Calculated properties

BaSi6N8O (Cm, no. 8), gallium at the silicon position (next to 3 N and 1 O), on 1 of 12 sublattice sites by DFT-LDA -> calculated largest energy gap near the Fermi level 3.997 eV, calculated energy of the lowest unoccupied state relative to the highest occupied state 0.000 eV
manganese bismuth selenide MnBi2Se4 (P-1, no. 2), lead at the bismuth position (7-fold site), on 1 of 8 sublattice sites by DFT (r2SCAN) (remark: not the ground state) -> substitution energy -0.16 eV
Pb3Si2C (I-4m2, no. 119), (100) facet, d_slab = 6.2 Å by r²SCAN+rVV10 -> density of electronic states g(E) within roughly 0.2 eV on either side of the Fermi level 0.270 states/eV per atom
anatase-type ZrO2 (I41/amd), (100) surface, 10.1 Å film by rSCAN -> calculated band gap 4.17 eV; vs measured: bulk ZrO2 (P21/c): band gap = 5.5 eV
ordered Al0.375In0.625N (Cm, no. 8) by DFT (PBE) -> mixing enthalpy with respect to P63mc InN and P63mc AlN 48.85 meV per atom
ordered PbS0.5Se0.5 (R3m, no. 160), (11-20) facet, d_slab = 8.4 Å by TPSS (remark: doubtful: it includes the strain energy of another functional's geometry) -> surface energy σ 0.29 J/m²
vanadium sulfide V5S4 (I4/m, no. 87), nitrogen at the sulfur position, on 1 of 12 sublattice sites by r²SCAN+rVV10 -> density of electronic states g(E) within roughly 0.4 eV on either side of the Fermi level 0.598 states/eV per atom
copper magnesium phosphide Cu3Mg3P4 (P-43m, no. 215) by DFT (PBEsol) -> ρ_calc 3.680 g/cm^3, average nearest-neighbor distance 2.397 Å, unit-cell parameter a 5.592 Å, average distance from Mg to its 8 nearest neighbors 2.682 Å
Ga2S3 (gallium sesquisulfide) (R-3, no. 148), (11-20) facet, d_slab = 9.3 Å by DFT (PBEsol) (remark: doubtful: the cells may differ in a second way, such as a distortion that only some of them made, so their differences needn't come from the stated change) -> CBM depth below vacuum 4.95 eV
Ni-Pt compound NiPt (R-3m, no. 166), (10-10) facet, d_slab = 5.5 Å by MEAM (force field) -> surface energy σ 1.87 J/m²
platinum palladium silicide PtPdSi4 (R-3m, no. 166), (11-20) facet, d_slab = 4.4 Å by DFT (PBE) -> average nearest-neighbor distance 2.483 Å, film thickness (nucleus to nucleus) 2.155 Å, smallest interatomic separation 2.473 Å
C1b NiMnSb by PET-OMat-S (machine-learned potential) -> volume per atom 17.2 Å^3/atom; vs measured: volume = 17.35 Å³/atom (diffraction)
HfSTe (P3m1, no. 156), freestanding sheet, N = 4 layers by DFT (r2SCAN) -> density of electronic states g(E) within roughly 0.2 eV on either side of the Fermi level 0.148 states/eV per atom
NbW2S5Se (Cm, no. 8), freestanding sheet, 1-layer slab by PBE+D3(BJ) (remark: doubtful) -> work function Φ 5.57 eV
Mg6Zn2BN (P4/mmm, no. 123) by DFT (PBE) -> unit-cell parameter a 4.447 Å, unit-cell edge length c 8.819 Å
MgCdSe2 (P3m1), (11-20) surface, 8.6 Å film by DFT (PBEsol) -> calculated E_g (direct) 1.984 eV
RuCoNiPdSi8 (R3m) by DFT (PBE) -> density of electronic states g(E) within roughly 0.4 eV on either side of the Fermi level 0.294 states/eV per atom
Ru2P (diruthenium phosphide) (Pnma, no. 62), (010) facet, d_slab = 3.8 Å by DFT (PBEsol) -> average nearest-neighbor distance 2.325 Å, film thickness (nucleus to nucleus) 1.927 Å, smallest interatomic separation 2.317 Å
chloromagnesite (magnesium dichloride), selenium at the chlorine position, doped with 12.5% selenium and biaxially strained by +2% in the (0001) plane by r²SCAN+D3(BJ) -> total spin magnetic moment of the cell 1 Bohr magnetons, maximum spin magnetic moment on a single atom 0.351 Bohr magnetons
TaSbO5 (Pm), N substituting for O (next to 2 Sb), 1 in 20 by DFT (r2SCAN) -> total spin magnetic moment of the cell 1 Bohr magnetons, maximum spin magnetic moment on a single atom 0.726 Bohr magnetons
rubidium lanthanum sulfide RbLaS2 (R-3m, no. 166), phosphorus at the sulfur position, on 1 of 14 sublattice sites by vdW-DF-cx -> total spin magnetic moment of the cell 1 Bohr magnetons, maximum spin magnetic moment on a single atom 0.598 Bohr magnetons
H5As3O10 (triarsenic acid) (P-1, no. 2) by HSE06@PBE -> calculated E_g (direct) 5.106 eV
CdO (Fm-3m), (110) surface, 6.6 Å film by BLYP -> calculated band gap 0.00 eV; vs measured: bulk CdO (Fm-3m): optical gap = 2.5 eV
Ni-Al compound Ni2Al5 (C2/m, no. 12) by DFT (PBEsol) -> unit-cell parameter a 9.045 Å, b 3.864 Å, unit-cell edge length c 5.613 Å, ρ_calc 4.343 g/cm^3, average nearest-neighbor distance 2.473 Å, conventional-cell β 100.4 °
potassium cadmium antimonide KCdSb (P4/nmm, no. 129) by DFT (PBEsol) -> enthalpy of formation -0.39 eV per atom
SrPbZrTiO6 (Pm, no. 6) by DFT (r2SCAN) (remark: doubtful: it includes the strain energy of another functional's geometry) -> enthalpy of formation -3.10 eV per atom
L12 Pd3Sn (Pm-3m, no. 221) by hybrid DFT (HSE06) -> calculated band gap 0.00 eV
Bi2Te3 (bismuth(III) telluride) (R-3m, no. 166) by PBE+D3(BJ) -> enthalpy of formation -0.23 eV per atom; vs measured: formation enthalpy = -77.4 kJ/mol (298 K)
ZrSSe (P-3m1), sheet, 4 layers by PBE+D3(BJ) -> average nearest-neighbor distance 2.612 Å, vertical height h between the lowest and highest atoms 21.46 Å, average spacing between neighboring layers 6.040 Å
T′-phase lanthanum cuprate, (100) facet, d_slab = 4.0 Å by DFT (PBE) -> surface energy σ 0.88 J/m²
titanium platinum nickel silicide TiPtNi2Si4 (Pm, no. 6), cobalt at the nickel position (site 1 of 2), on 1 of 8 sublattice sites by MACE-MPA-0 (machine-learned potential) (remark: doubtful: it relaxed to a cell whose proportions differ from the given one's by over 8%) -> substitution energy -0.01 eV
ordered Sn0.25Ge0.75 (R3m, no. 160), (11-20) facet, hydrogen-terminated film, 8.3 Å thick by DFT (PBEsol) -> ionization potential (IP) 4.45 eV